{"compound": "(010)-oriented orthorhombic HfO2 surface", "space_group": "P21212", "system": "slab thickness = 7.7 Å", "experimental value": "bulk HfO2 (monoclinic, P21/c): smallest direct gap = 5.61 eV (powder, 300 K, diffuse reflectance)", "method": "HSE06@PBE", "calculated smallest direct gap [eV]": 3.519}